We ran DFT-PBEsol on MnBaSO (P2_1/m) (-1% biaxial strain in the (010) plane) (remark: doubtful: it relaxed to a cell whose proportions differ from the given one's by over 8%) and found that its max. Γ phonon freq. (computed cell) is 627.1 cm-1, its largest on-site spin moment is 3.409 Bohr magnetons, its total energy per atom referenced to zero strain is 1.969 meV per atom and its average in-plane stress (tensile positive) is -1.697 GPa.
We ran DFT-r2SCAN on InAlPSb (Cm) (remark: doubtful) and found that its electron effective mass m* is 0.15 m₀.
We ran r2SCAN+D3(BJ) on Ga2Te5 (Cmc2_1) and found that its max. Γ phonon freq. (computed cell) is 251.0 cm-1.
When SrIn2O4 (Pnma) is calculated with DFT-PBEsol, the computed band gap is 2.0 eV. As measured, it has an optical gap of 3.8 eV (from a Tauc plot, at an unstated temperature, by diffuse reflectance, on a powder).
When Cd5ZnNi4Pd2 (I4/mmm) (at 6 GPa) is calculated with DFT-HSE06, the computed band gap is 0.0 eV.
When zinc-blende HgSe (F-43m) (-1% uniaxial strain along [111]) is calculated with N12, the computed band gap is 0.0 eV. When unstrained HgSe (F-43m) is measured, the band gap is 0.0 eV (zero-gap material).
We ran DFT-r2SCAN on CaSrI3Br (C2/m) (remark: doubtful) and found that its electron effective mass m* is 0.74 m₀.
When ZrS (P-62m) is calculated with SevenNet-0 (machine-learned potential), the formation energy is -1.1 eV per atom.
We ran DFT-PBEsol on CuSr2O3 (Immm) (+1% uniaxial strain along [001]) and found that its volume is 14 Å³ per atom. Experimentally, unstrained CuSr2O3 (Immm) has a volume of 14.54 Å³/atom (diffraction).
We ran revTPSS on Mo2YLaB2N2 (P4mm) and found that its near-Fermi-level density of states (DOS, window half-width ≈ 0.2 eV) is 0.232 states/eV per atom.
When InBiSb2Se6 (R3m) is calculated with r2SCAN+D3(BJ), the volume is 27 Å³ per atom.
When Al5P3As2 (R3m) is calculated with rSCAN, the computed lowest direct band-gap energy E_dir is 2.712 eV.
When CoAsS (Pmn2_1) is calculated with DFT-PBEsol, the volume is 14 Å³ per atom. Experiment gives CoAsS (Pca21) a volume of 14.49 Å³/atom (diffraction).
We ran N12 on SnCdS2 (C2/m) (+2.4% biaxial strain in the (001) plane) and found that its volume is 22 Å³ per atom.
We ran DFT-HSE06 on YSAt (P2_1/m) and found that its computed lowest direct band-gap energy E_dir is 3.939 eV.
When BePbS2 (Pmc21) is calculated with DFT-PBEsol, the static dielectric constant is 12.
When MnK2F2Cl4 (I4/mmm) is calculated with DFT-r2SCAN (remark: doubtful), the hole effective mass (harmonic mean over directions) is 1.299 m₀.
When Al2CO (P-4m2) is calculated with DFT-PBEsol, the longitudinal wave velocity of the polycrystalline aggregate is 9.542 km/s, the speed of sound (shear waves, polycrystal) is 5.486 km/s and the Θ_D (elastic) is 812.4 K.
When InRuSc2 (P4/mmm) is calculated with LDA+SOC (remark: doubtful), the Fermi velocity averaged over the Fermi surface is 5.234 10⁵ m/s.
When Ta2TiMo9 (Immm) is calculated with vdW-DF-C09 (remark: doubtful: it includes the strain energy of another functional's geometry), the E_mix (ref. TiMo3 and TaMo3, both Immm) is -3.721 meV per atom.
When SrGeF6 (Fm-3m) is calculated with PET-MAD-S 1.6 (machine-learned potential) (remark: without LO-TO splitting), the top zone-centre optical mode is 656 cm-1.
We ran optB88-vdW on cristobalite-like GeSe2 (I-42d) and found that its volume is 28 Å³ per atom.
When CoPtO2 delafossite (-1.2% biaxial strain in the (0001) plane) is calculated with DFT-HSE06 (remark: without LO-TO splitting), the top zone-centre optical mode is 781 cm-1. Experimentally, unstrained CoPtO2 (delafossite, R-3m) has a highest zone-centre phonon of 728 cm⁻¹ (A1g, highest of Raman-active modes only, Raman scattering).
When MgGeN2 (R-3m) (+0.5% uniaxial strain along [11-20]) is calculated with DFT-PBEsol, the mean transverse strain ε_trans is -0.094 %.